First-principles data

MoZnSr₂O₆ (Fm-3m), uniaxially strained by -1% along [001] / HSE03 / theoretical band gap 3.1 eV; vs measured: unstrained MoZnSr2O6 (I4/m): band gap 2.7 eV (powder, diffuse reflectance)
CsAgO (I4/mmm), started as I-4m2 / DFT-PBEsol / energy relative to the I4/mmm structure -0.01 meV/atom
Sn₃Ag₂Au (Fmm2), uniaxially strained by -1% along [100] / PBE+D3(BJ) / density of states within about 0.2 eV of the Fermi level 0.349 states/eV per atom / energy relative to the unstrained cell 0.641 meV/atom / uniaxial stress, positive in tension -0.920 GPa
GaInSc₂S₆ (Cm), (001) biaxial strain, ε = +1% / PET-OMat-S (machine-learned potential) / volume 23 Å³/atom
SnGeSi₂O₈ (P3), (0001) biaxial strain, ε = +0.8% / DFT-PBE / theoretical smallest direct gap 3.297 eV
Zr₂MgO₅ (Cmcm), (001) biaxial strain, ε = +1.5% / MACE-MPA-0 (machine-learned potential) / volume 14 Å³/atom
PbCuLiN₂ (P-4m2), at 8 GPa / DFT (LDA) / volume 12 Å³/atom
FeMnTa₂ (P4/mmm) / MACE-MPA-0 (machine-learned potential) / formation energy -0.2 eV/atom
SnMgSeTe (Ima2) / SevenNet-0 (machine-learned potential) / volume 29 Å³/atom
TaTeSe, two-dimensional (2D) nanosheet / DFT (LDA) / work function 5.3 eV
MgCa₂F₆ (Immm) / DFT-PBE (remark: doubtful: it includes the strain energy of another functional's geometry) / formation energy -3.7 eV/atom
SnTiMg₄O₈ (F-43m) / DFT-PBEsol / static dielectric constant 10
Cu₂TiZr (P4mm) / DFT-PBEsol / lattice constant a 4.389 Å / lattice constant c 9.603 Å / density 7.167 g/cm³ / mean distance to the nearest neighbour 2.664 Å / shortest distance from Cu to its first shell of neighbours 2.581 Å / longest distance from Cu to its first shell of neighbours 3.241 Å
SnMgO₂ (P4mm) / rev-vdW-DF2 / formation energy -1.9 eV/atom
NbCrN2 (P4/mmm), +3% uniaxial strain along [100], other dimensions held / DFT (LDA) / net magnetic moment 0.6 μB/atom
cubic BAs (F-43m) / DFT-r2SCAN / lattice constant a 4.784 Å / density 5.201 g/cm³ / mean distance to the nearest neighbour 2.071 Å; vs measured: a = 4.77 Å (zincblende), density 5.22 g/cm³ (zincblende, 300 K)